Simulation summary

| crystal | space group | case | method | remark | result | measured |
|---|---|---|---|---|---|---|
| orthorhombic Ba₆Rh | No. 62 | - | r2SCAN | - | V/N 57.9 Å^3/atom | - |
| chalcopyrite AgAlTe₂ (110) | - | - | r2SCAN+rVV10 | - | electron affinity (semilocal DFT) 3.67 eV; IE (semilocal DFT) 5.38 eV | - |
| Sr₂Sb₂O₇ weberite | - | - | r2SCAN | - | volumetric mass density 5.86 g/cm3; energy above the convex hull of competing phases -51 meV atom⁻¹; cohesive energy per atom 4.90 eV atom⁻¹ | - |
| tetragonal RhSn₂ | No. 140 | - | r2SCAN | - | net spin moment 0.00 μ_B/atom | - |
| monoclinic Sr₂Cu(BO₃)₂ | No. 14 | - | r2SCAN | the magnetic order is undecided | largest local moment 0.66 μB; μ_0M_s 0.09 T; magnetic energy difference ΔE = E_other − E_FM (lowest-energy other order) 0.0 meV per magnetic atom | - |
| monoclinic Rb₂KYF₆ | No. 14 | - | HSE06 | - | ΔH_f -3.46 eV atom⁻¹ | - |
| monoclinic CrAl₃₁Bi₁₆Sb₁₆ | No. 5 | - | r2SCAN+rVV10 | - | volumetric mass density 5.26 g/cm3; energy above the convex hull of competing phases 53 meV atom⁻¹; cohesive energy per atom 3.29 eV atom⁻¹; electronic density of states at the Fermi level N(E_F) 0.00 per eV per atom | - |
| CdZn2Te3 | Cc | - | the study of doping limits (r2SCAN+rVV10, against HSE06's band edges) | - | n-type dopability limit below the conduction-band minimum (CBM) 0.235 eV; p-type doping limit relative to the valence band maximum -0.49 eV | - |
| monoclinic BaSm₂Mo₄O₁₆ (001) | No. 15 | - | r2SCAN | 4f levels left out | electron affinity (semilocal DFT) 2.50 eV; IE (semilocal DFT) 6.43 eV | - |
| monoclinic HfZr₂N₂ | No. 12 | - | r2SCAN | - | volumetric mass density 8.99 g/cm3; energy above the convex hull of competing phases 28 meV atom⁻¹; cohesive energy per atom 7.05 eV atom⁻¹; electronic density of states at the Fermi level N(E_F) 0.40 per eV per atom | - |
| UPtZn | Pnma | (102) surface | r2SCAN | - | work function φ 3.19 eV | - |
| V2C | Pbcn | - | r2SCAN | - | V/N 10.8 Å^3/atom | volume = 10.99 Å³/atom (diffraction) |